Simulation summary

GAM gives SeO2 (Pmc21) (+2% biaxial strain in the (010) plane) a hole mass (harmonic mean over directions) of 1.979 m_e and a median energy of the optical transitions of 6.883 eV. PBEsol+DMFT predicts that Sc2TiO (P63/mmc) has a largest lasting moment of a d shell in the paramagnet of 0.203 μB, a largest instantaneous moment of a d shell of 1.681 μB and a mass enhancement of the quasiparticles of 1.110. r2SCAN predicts that Hf5TiC2N4 (C2/m) (+1.5% (001) biaxial strain) has a lattice constant a of 16.77 Å, a lattice constant b of 3.237 Å, a lattice constant c of 5.517 Å, a density of 12.01 g/cm³, a mean distance to the nearest neighbour of 2.243 Å and a shortest distance from C to its first shell of neighbours of 2.218 Å. Experiment gives AgSbS2 (C2/c) a = 12.859, c = 13.227 Å (295 K, powder XRD, on the paper's own axes). Experiment gives unstrained AgSbS2 (miargyrite, C2/c) a density of 5.25 g/cm³. r2SCAN gives monoclinic silver antimony sulfide (C2/c) (-2.4% (100) biaxial strain) a lattice constant a of 13.08 Å, a lattice constant b of 4.504 Å, a lattice constant c of 12.95 Å, a density of 5.164 g/cm³, a mean distance to the nearest neighbour of 2.457 Å and a shortest distance from S to its first shell of neighbours of 2.386 Å. HSE06 gives Sr2TiO3F2 (P4/nmm) a mean electron mass of 0.85 electron masses. PET-OMat-S (machine-learned potential) predicts that PdAu2CuIn2 (P3m1) has an energy of formation of -0.2 eV per atom. PBEsol predicts that MnCoLi2 (P4/mmm) (remark: doubtful) has a mean distance from the Li site to its 12 nearest neighbours of 2.609 Å. HISS predicts that Si6H14O5 (C2) (under 3 GPa) has a computed smallest direct gap of 5.159 eV. r2SCAN predicts that V2Pd (Cmmm) has a density of states within about 0.4 eV of the Fermi level of 1.179 states/eV per atom and an energy relative to the Fmmm order of 100.7 meV/atom. GFN1-xTB (tight binding) gives MoSi4C5 (R3m) (+1% (0001) biaxial strain, out-of-plane dimension fixed) a density of states within about 0.2 eV of the Fermi level of 0.161 states/eV per atom. r2SCAN gives Hg2Zn2SeTe3 (P-4m2) (remark: doubtful: the gap is so narrow that the bands may be inverted) a hole mass (harmonic mean over directions) of 0.064 m_e. PBEsol predicts that Nb3W5 (Im-3m) has a bulk modulus of 270 GPa. LDA predicts that purple gold (AuAl2) (ε_[110] = +2%, uniaxial) has a density of states within about 0.2 eV of the Fermi level of 0.300 states/eV per atom, a mean Fermi velocity of 10.80 10⁵ m/s, an energy relative to the unstrained cell of 2.187 meV/atom and a uniaxial stress, positive in tension of 2.338 GPa. r2SCAN gives CrGeAl2 (I4/mmm) (at 5 GPa) a density of states within about 0.4 eV of the Fermi level of 0.384 states/eV per atom and a largest spin moment on one atom of 2.599 μB. PET-OMat-S (machine-learned potential) gives SrMgHg2In2 (P-3m1) an energy of formation of -0.3 eV per atom. r2SCAN predicts that SbInO3 (Pnma) has a lattice constant a of 6.159 Å, a lattice constant b of 8.001 Å, a lattice constant c of 5.470 Å, a density of 7.013 g/cm³ and a mean distance to the nearest neighbour of 2.059 Å. MS-PBEl predicts that Fe3PtNi2 (P3m1) has a density of states within about 0.2 eV of the Fermi level of 0.887 states/eV per atom, a spin polarisation near the Fermi level of -64.36 % and a largest spin moment on one atom of 2.816 μB. HSEsol predicts that Ba2SrZr2TiO9 (P-3m1) has a computed smallest direct gap of 4.297 eV. PBEsol gives LiYbCd (P-6m2) (ε_[11-20] = -1.5%, uniaxial) a density of states within about 0.2 eV of the Fermi level of 0.726 states/eV per atom, an energy relative to the unstrained cell of 0.840 meV/atom and a uniaxial stress, positive in tension of -0.625 GPa. HSE03 gives TiMnInC (P63mc) a net moment of 0.9 μB per atom. r2SCAN predicts that Gd2S2Te (P-3m1) (cell parameters taken from Ac2S2Te) has a largest spin moment on one atom of 6.774 μB. r2SCAN+rVV10 predicts that Y2Cu4Sb5 (I4/mmm) has a computed band gap of 0.0 eV. r2SCAN+rVV10 predicts that WOBr4 (tungsten oxytetrabromide) (I4) (-0.75% (001) biaxial strain) has a mean electron mass of 0.94 electron masses. r2SCAN+rVV10 gives TiPdSi2 (P4/mmm) (+1% (001) biaxial strain) a density of states within about 0.2 eV of the Fermi level of 0.449 states/eV per atom and a mean Fermi velocity of 4.593 10⁵ m/s. PBEsol+SOC predicts that CuCoP2O7 (C2) (under 16 GPa) (remark: doubtful: the run may have ended in a false, metastable or unconverged electronic or spin state) has a largest spin moment on one atom of 2.667 μB and a largest orbital moment on one atom, in size of 0.162 μB. PBEsol gives Pd3NiAu2 (P4/mmm) (cell parameters taken from Pd3NiCu2) a bulk modulus of 325 GPa. PET-OMat-S (machine-learned potential) predicts that FeCoCl3I (P1) has an energy of formation of -0.7 eV per atom. HSE06 gives BiNi2F9 (P321) a largest spin moment on one atom of 1.233 μB. MACE-MPA-0 (machine-learned potential) predicts that Cd2Mn2SeTe3 (P3m1) has a volume of 33 Å³ per atom. HSE06 predicts that Pt4Pd4Ga (I4/mmm) (cell parameters taken from Pt4Ni4Ga) has a density of states within about 0.2 eV of the Fermi level of 0.685 states/eV per atom. SCAN gives Mn2FeInN (P4/mmm) (remark: doubtful: it relaxed to a cell whose proportions differ from the given one's by over 8%) a computed band gap of 0.0 eV. PBEsol predicts that GeCO4 (I-4) has a volume of 11 Å³ per atom.